Simulation summary

When GeAsSe [Pnna, orthorhombic] (+3% (001) biaxial strain) is calculated with DD-PBE0, the computed E_gap is 1.66 eV.

We ran HSE on Ag₁₀PtAu [Fmmm, orthorhombic] and found that its computed E_gap is 0.00 eV.

We ran SCAN0 on Ca₂AuAs [R3m, rhombohedral] and found that its computed E_gap is 1.29 eV.

We ran r²SCAN+rVV10 on Al₄AsS₃ [I4/mmm, tetragonal] (ε_[001] = +1.2%, uniaxial) and found that its computed E_gap is 0.00 eV.

When Hf₂N [P3̄m1, trigonal] is calculated with HSE12s, the computed E_gap is 0.00 eV.

When BaGeAs₂O₈ [C2/m, monoclinic] is calculated with HSE, the computed E_gap is 5.09 eV.

When Cu₃As [Pm3̄m, cubic] is calculated with TASK, the computed E_gap is 1.15 eV.

We ran HSE on FeTaO₄ [I4̄m2, tetragonal] (-2.4% (001) biaxial strain) and found that its computed E_gap is 3.43 eV.

When CdPb₄S₂Se₃ [Imm2, orthorhombic] (in the unit cell of CdHg₄S₂Se₃) is calculated with r²SCAN+SOC, the computed E_gap is 0.00 eV.

We ran GLLB-SC on GaAl₅As₆ [C222, orthorhombic] (in the unit cell of GaAl₅P₆) and found that its computed E_gap is 2.18 eV.

We ran B3LYP on ZnAlAsSe [R3m, rhombohedral] (-0.5% (0001) biaxial strain) and found that its computed E_gap is 2.81 eV.

When LuCoH6 [R-3m] (+2.25% biaxial strain in the (0001) plane, other dimensions held) is calculated with DD-RSH-CAM, the computed E_gap is 3.17 eV.

We ran HSE on Ba2NI [R-3m] and found that its computed E_gap is 1.98 eV.

We ran HSE on V₂Ta₃ [R3̄m, rhombohedral] (in the unit cell of V₂Mo₃) and found that its computed E_gap is 0.00 eV.

We ran HSE on CdAlSbSe [R3m] (-3.6% biaxial strain in the (0001) plane, other dimensions held) and found that its computed E_gap is 1.27 eV.

When La2TeSeH2 [P-6m2] is calculated with optB86b-vdW, the computed E_gap is 1.74 eV.

We ran HSE on Hf2Co3Al [R-3m] and found that its computed E_gap is 0.00 eV.

When MgCaO₂ [R3̄m, rhombohedral] is calculated with HSE, the computed E_gap is 5.99 eV.

We ran optPBE-vdW on YPd₆Sb [P4/mmm, tetragonal] and found that its computed E_gap is 0.00 eV.

When CsIn₃Br₄ [Cmmm, orthorhombic] (in the unit cell of TlIn₃Br₄) is calculated with HSE, the computed E_gap is 2.15 eV.

We ran DD-r²SCANH on NOF [P2₁2₁2₁, orthorhombic] and found that its computed E_gap is 6.69 eV.

When beta-Si₃N₄ ([0001], [112̄0] shear strain component = +3.38%) is calculated with HSE, the computed E_gap is 5.79 eV. As measured, unstrained Si3N4 (amorphous) has a band gap of 5.0 eV (298 K).

When monoclinic ZrO₂ (ε_[010] = -3.6%, uniaxial) is calculated with GW (G₀W₀@HSE06), the computed E_gap is 5.99 eV. In the lab, unstrained ZrO2 (P21/c) shows a band gap of 5.5 eV.

We ran HISS on CdNi₂Si₂ [I4/mmm, tetragonal] and found that its computed E_gap is 0.00 eV.